Computed values

At the DFT (LDA) level, Cu2InMg4 [R-3m] (remark: doubtful: it includes the strain energy of another functional's geometry) shows a formation energy from the elements of 0.0 eV per atom. At the r2SCAN-L level, L12 Cu3Pd (at 4.5 GPa) shows an average volume per atom of 12 Å3/atom. As measured, Cu3Pd (Pm-3m) at ambient pressure has a volume of 12.56 Å³/atom (diffraction). At the DFT (r2SCAN) level, Ba2CdTe2F2 [P-4m2] shows a directionally averaged hole effective mass (harmonic mean) of 0.719 m0. According to AM05, Ni5AlAs [P4/mmm] (remark: doubtful: it includes the strain energy of another functional's geometry) has a formation energy from the elements of -0.3 eV per atom. According to hybrid DFT (HSE06), Cl6CsNa2Sc [R3] has a formation energy from the elements of -2.1 eV per atom. At the PET-OMat-S (machine-learned potential) level, AgGaSrZn [R3m] shows a lowest ω_opt(Γ) (< 0 if imaginary) of 61.95 1/cm. According to DFT (r2SCAN), Ga2TaTi4V [I4/mmm] (-2% biaxial strain in the (001) plane) has an average volume per atom of 16 Å3/atom. According to hybrid DFT (HSE06), MgCdO2 [Pmmn] (remark: doubtful: it includes the strain energy of another functional's geometry) has an energy relative to the R-3m phase of 9.63 meV atom⁻¹.